cubic NiRhSiZn (F-43m), under 6 GPa
functional: PBE+SOC
density of states at the Fermi level: 0.512 states/eV per atom
mean Fermi velocity: 6.371 10⁵ m/s

LaTa3O9 (C2/m), +0.8% uniaxial strain along [001]
functional: GGA-PBEsol
volume: 14.1 Å³/atom
experiment: unstrained LaTa3O9 (Pnma): volume = 12.11 Å³/atom (diffraction)

hexagonal MoN2Ta (P-6)
functional: GGA-PBEsol
density of states within about 0.4 eV of the Fermi level: 0.515 states/eV per atom

hcp Sc (P6_3/mmc)
functional: LDA
volume: 22.5 Å³/atom
experiment: volume = 25.00 Å³/atom (diffraction)

monoclinic AlGa2In3N6 (Cm)
functional: LDA
electron effective mass: 0.08 m_e

CoCu (R-3m)
functional: MACE-MPA-0 (machine-learned potential)
elastic constant C44: 61.85 GPa
Poisson's ratio (Hill average): 0.308
longitudinal speed of sound in a polycrystal: 5.591 km/s
transverse speed of sound in a polycrystal: 2.944 km/s
elastic Debye temperature: 434.8 K

Sn2PbSi (Pmm2), +2.25% uniaxial strain along [010]
functional: GGA-PBEsol
volume: 32.4 Å³/atom

Al4P3As (P-4m2)
functional: GGA-PBEsol
lowest optical phonon at the zone centre (negative if imaginary): 91.94 cm⁻¹

orthorhombic HfNb2O9Pb3 (Cmmm)
functional: LAK
remark: doubtful: it includes the strain energy of another functional's geometry
formation energy: -2.42 eV/atom

cubic K2NbO6Ta (Fm-3m)
functional: HSE06@PBE
calculated smallest direct gap: 3.610 eV

hexagonal Au2CuSn3 (P6_3/mcm)
functional: GGA-PBE
calculated band gap: 0.00 eV

wurtzite AlSb (P6_3mc)
functional: PBE+D3
elastic constant C33: 113.7 GPa
elastic constant C44: 23.33 GPa
Poisson's ratio (Hill average): 0.268
Vickers hardness (empirical estimate): 4.407 GPa
longitudinal speed of sound in a polycrystal: 4.693 km/s
transverse speed of sound in a polycrystal: 2.642 km/s
experiment: AlSb (F-43m): Knoop hardness = 4 GPa, longitudinal speed of sound = 4.91 km/s, transverse speed of sound = 2.84 km/s; AlSb (zincblende, F-43m): Poisson's ratio = 0.33

SnWTe8 (P422)
functional: GGA-PBE
lowest optical phonon at the zone centre (negative if imaginary): 18.82 cm⁻¹

C54 TiSi2 (Fddd), +2.4% biaxial strain in the (001) plane
functional: MACE-MPA-0 (machine-learned potential)
volume: 14.5 Å³/atom
experiment: unstrained TiSi2 (Fddd): volume = 14.14 Å³/atom (diffraction)

Si3CSn2 (P3m1)
functional: PET-OMat-S (machine-learned potential)
volume: 21.3 Å³/atom

AgVO2F2 (P21/m)
functional: PBE+U
largest spin moment on one atom: 0.000 μB

In2GaAlS6 (P-6m2)
functional: GGA-PBE
remark: doubtful: it includes the strain energy of another functional's geometry
formation energy: -0.58 eV/atom

orthorhombic Ag6SbSi (Pmm2)
functional: r²SCAN
density of states within about 0.2 eV of the Fermi level: 0.231 states/eV per atom

layered Li2MnO3 (C2/m), +3% biaxial strain in the (001) plane
functional: vdW-DF
magnetic moment: 0.00 μB/atom

SnC2O6 (C222)
functional: SevenNet-0 (machine-learned potential)
lowest optical phonon at the zone centre (negative if imaginary): -188.2 cm⁻¹

tetragonal ordered AlP0.5As0.5 (P-4m2), shear strain of +1.5% between the [100] and [001] directions
functional: WC
energy relative to the unstrained cell: 0.835 meV/atom
shear stress: 0.826 GPa

tetragonal NiPt3Si4 (I4mm)
functional: GGA-PBE
calculated band gap: 0.00 eV

rhombohedral CoIrO6Sr3 (R-3c), +4.5% (0001) biaxial strain
functional: GGA-PBEsol
density of states within about 0.4 eV of the Fermi level: 0.460 states/eV per atom
spin polarisation near the Fermi level: -57.88 %
largest spin moment on one atom: 2.596 μB
mean in-plane stress, positive in tension: 9.400 GPa
experiment: unstrained CoIrO6Sr3 (R-3c): ordered moment = 3.6 μB (for Co, 4 K, neutron powder diffraction)

hexagonal NW (P-6m2), under uniaxial strain of +1% in the [1-100] direction
functional: r²SCAN
volume: 10.3 Å³/atom
experiment: unstrained NW (P-6m2): volume = 10.23 Å³/atom (diffraction)